DFT results

## Mo2Ru4CuAl [R-3m, #166]
GGA-PBEsol results
resistivity ρ at 300 K: 38.3 μΩ·cm

## La2Pd3NiAl2 [P3m1, #156]
GGA-PBEsol results
C33: 112.4 GPa
C44: 28.39 GPa
ν (Hill average): 0.333
aggregate compressional wave velocity VP: 4.267 km s⁻¹
vt (polycrystal): 2.133 km s⁻¹
Debye characteristic temperature from elastic data: 264.3 K

## YIrCoSi2 [I-4m2], on the lattice of CaIrCoSi2
r²SCAN results
average nearest-neighbor distance: 2.493 Å
mean distance d_avg of the 16 nearest atoms from the Y site: 3.136 Å

## SrCaAuSb [F-43m, #216]
GGA-PBEsol results
C44: 19.32 GPa
ν (Hill average): 0.276
aggregate compressional wave velocity VP: 3.419 km s⁻¹
vt (polycrystal): 1.901 km s⁻¹
Debye characteristic temperature from elastic data: 209.5 K

## Ba2YAg5S6 [C2/m, #12], (010) in-plane biaxial strain of +0.5%
GGA-PBEsol results
ε(0): 15.6

## MgAl2Se4 [I422, #97]
PBE0 results
calculated direct band gap: 2.197 eV

## Pb6CdTe7 [I4/mmm, #139]
GFN1-xTB (tight binding) results
V/N: 30.1 Å³/atom

## SnGeO2 [P4mm, #99]
DFT-LDA results
V/N: 14.8 Å³/atom

## Cs2CaS2 [Ibam, #72], lattice fixed to that of Cs2CaSe2
GGA-PBEsol results
remark: without LO-TO splitting
maximum zone-center phonon frequency (no LO-TO splitting): 281 1/cm

## Sc3Pt2In [P4/mmm]
DFT-LDA results
E_f: -1.00 eV atom⁻¹

## LaMg2Si2 [I4/mmm, #139]
r²SCAN results
E_f: -0.51 eV atom⁻¹

## GaAlNSb [Cc, #9]
GGA-PBEsol results
V/N: 17.8 Å³/atom

## Rb2H2Te [C2/c, #15]
mBEEF results
effective mass of electrons: 1.05 m0

## TiPdGe [P-62m, #189]
r²SCAN results
a: 6.593 Å
c lattice constant: 3.716 Å
D_calc: 8.080 g/cm³
average nearest-neighbor distance: 2.562 Å
shortest Ge–neighbor distance in the first coordination shell: 2.477 Å
maximum distance from Ge to its first-shell neighbors: 2.723 Å
expt.: a = 6.603, c = 3.7 Å (293 K, diffraction)

## Na2MgSiSe4 [I-42m], on the lattice of Na2CdSiSe4
r²SCAN results
ε(0): 14.2

## Mg2Hf4CN [P-3m1, #164]
DFT-LDA results
DOS near EF (about ±0.2 eV): 0.619 states/eV per atom